Computed values

| Formula | Space group | Case | Theory | Remark | Result | expt. |
|---|---|---|---|---|---|---|
| Hf3Pd5 | P4/mmm | - | PBEsol | - | formation energy per atom -0.81 eV/atom | - |
| hexagonal MoIr3 | P6_3/mmc | +3% uniaxial strain along [1-100], other dimensions held | r2SCAN-L | - | average DOS within approximately ±0.2 eV of the Fermi level 0.686 states/eV per atom; energy relative to the unstrained structure 21.41 meV per atom; uniaxial stress σ (positive in tension) 15.50 GPa | - |
| Ba4Au2SbP | P2/m | - | r2SCAN | without LO-TO splitting | highest-frequency Γ mode without LO–TO splitting 184 1/cm | - |
| monoclinic BaLaFeNbO6 | Cm | - | r2SCAN | - | mass density 6.570 g/cm³; avg. NN distance rNN 2.111 Å; lattice parameter a 9.847 Å; unit-cell edge length b 5.717 Å; c-axis length 5.750 Å; interaxial angle β in the conventional cell 125.5 deg | - |
| rhombohedral Ti2CoNiSi2 | R3m | - | r2SCAN+rVV10 | - | volume 14.4 Å³/atom | - |
| BaCaSeTe | R3m | - | HSE06 | - | lattice parameter a 4.586 Å; c-axis length 22.62 Å; mass density 4.643 g/cm³; avg. NN distance rNN 3.169 Å | - |
| hexagonal Ti3Ni3Si2Ge | P-6 | - | HSE06 | - | computed band gap 0.00 eV | - |
| Fe4Pt3Ni2 | C2/m | on the lattice of Fe4Pt3Pd2 | PBEsol | - | magnetic moment per atom 1.56 Bohr magnetons per atom | - |
| LiAlSe2 | I-42d | -2.4% uniaxial strain along [100], other dimensions held | SCAN | - | directionally averaged hole effective mass (harmonic mean) 0.600 m0 | - |
| monoclinic K4InBrCl4 | Cm | +2.4% biaxial strain in the (001) plane | HSE06 | - | computed band gap 4.09 eV | - |
| orthorhombic Cu4CdHgBr8 | Amm2 | - | revTPSS | - | volume 27.6 Å³/atom | - |
| rhombohedral Ga4Al3P6As | R3m | - | PBEsol | - | formation energy per atom -0.45 eV/atom | - |
| Sc5In4Ge | P4/mmm | - | OFR2 | doubtful: it includes the strain energy of another functional's geometry | formation energy per atom -0.52 eV/atom | - |
| Ge3Se2S | Amm2 | +1.6% biaxial strain in the (001) plane, other dimensions held | r2SCAN+rVV10 | - | avg. NN distance rNN 2.509 Å; d_min(Se–first shell) 2.518 Å; first-shell Se bond distance (max.) 2.768 Å | - |
| monoclinic IrGa | P2_1/c | - | PBEsol | - | average DOS within approximately ±0.2 eV of the Fermi level 0.546 states/eV per atom | - |
| tetragonal HfMgTi2As2 | I4mm | - | revTPSS | doubtful: the average over energy may be far from the value at the Fermi level itself, and can even change the other way | average DOS within approximately ±0.2 eV of the Fermi level 0.927 states/eV per atom | - |
| monoclinic Li4CdN2 | C2/m | -1.2% biaxial strain in the (0001) plane | MN15-L | doubtful | extinction coefficient κ (λ = 589 nm) 0.397 | - |
| As2TeO6 | Cmce | - | revM11 | - | computed band gap 7.09 eV | - |
| tetragonal AgGaGeSe4 | I-4 | - | MACE-MPA-0 (machine-learned potential) | - | B0 30 GPa | - |
| Fe3CoPtNi7 | Pmmm | - | r2SCAN | - | magnetic moment per atom 1.39 Bohr magnetons per atom | - |
| Co2Au2GaSb | P-6m2 | - | PBEsol | - | formation energy per atom 0.09 eV/atom | - |
| D019 MoCo3 | P63/mmc | - | PBEsol | - | volume 11.1 Å³/atom | volume = 11.69 Å³/atom (diffraction) |
| rutile SnO2 | - | - | PBEsol | - | volume 12.2 Å³/atom | volume = 11.97 Å³/atom (diffraction) |
| tetragonal YPd2Sn2 | I4/mmm | on the lattice of YPd2Ge2 | PBEsol | - | average DOS within approximately ±0.2 eV of the Fermi level 0.440 states/eV per atom | - |